Within HSE06+D3, GaIn5Se6 (Cm) (-1% biaxial strain in the (001) plane) is found to have a longest distance from Se to its first shell of neighbours of 2.645 Å and a strain normal to the (001) plane of 0.697 %.
Within HSE06, ZnMg2HgTe4 (Pmm2) is found to have a calculated band gap of 1.80 eV.
Within HSE06, PbSn3Au2Sr3 (P1) (Cm order with 33% unlike pairs) is found to have a calculated band gap of 0.00 eV.
Within OFR2, Nb2CSe2 (R-3m) (+2% biaxial strain in the (0001) plane) (remark: doubtful: the average over energy may be far from the value at the Fermi level itself, and can even change the other way) is found to have a density of states within about 0.2 eV of the Fermi level of 0.259 states/eV per atom.
Rb2UBr6 (Fm-3m) was studied in LDA+U, where its net magnetic moment equals 0.22 μB/atom.
Measurements on unstrained Co2B (tetragonal CuAl2-type, I4/mcm) find an ordered moment of 0.8 μB (for Co). Co2B (I4/mcm) (+1% uniaxial strain along [110]) was studied in HSE12s (remark: doubtful: it relaxed to a cell whose proportions differ from the given one's by over 8%), where its density of states within about 0.2 eV of the Fermi level equals 0.283 states/eV per atom, its spin polarisation near the Fermi level equals -54.65 %, its largest spin moment on one atom equals 2.340 μB, its energy relative to the unstrained cell equals 72.85 meV/atom and its uniaxial stress, positive in tension equals -7.069 GPa.
GaHg2CuSe4 (Cm) was studied in HSE06, where its calculated smallest direct gap equals 0.250 eV.
Ag5Pt3 (R-3m) was studied in r2SCAN, where its bulk modulus equals 160 GPa.
Within SevenNet-0 (machine-learned potential), V4Mo3Ru (P4/mmm) is found to have a volume of 14.2 Å³/atom.
Within r2SCAN, BaGa4O7 (Pmn21) (+0.5% biaxial strain in the (001) plane) is found to have a hole mass (harmonic mean over directions) of 1.655 m_e, an energy relative to the unstrained cell of 0.091 meV/atom and a mean in-plane stress, positive in tension of 0.444 GPa.
Pb2HfCaO6 (P4mm) was studied in SCAN, where its mean electron effective mass equals 0.28 m_e.
Within PET-OMat-S (machine-learned potential), In5Au3Ag3Co (P3m1) is found to have a volume of 22.4 Å³/atom.
Within PBEsol, MoTa11 (Immm) is found to have a volume of 17.4 Å³/atom.
Sn3ReS6Se2 (Pm) was studied in LDA, where its density of states within about 0.4 eV of the Fermi level equals 0.337 states/eV per atom, its spin polarisation near the Fermi level equals 2.05 % and its largest spin moment on one atom equals 0.360 μB.
Within GLLB-SC, In2CS (I-42d) (+1.5% uniaxial strain along [110]) is found to have a calculated band gap of 1.26 eV.
Ni2TaZn (P4/mmm) (on the lattice of MgTaNi2) was studied in mBEEF, where its density of states within about 0.2 eV of the Fermi level equals 0.685 states/eV per atom and its mean Fermi velocity equals 3.532 10⁵ m/s.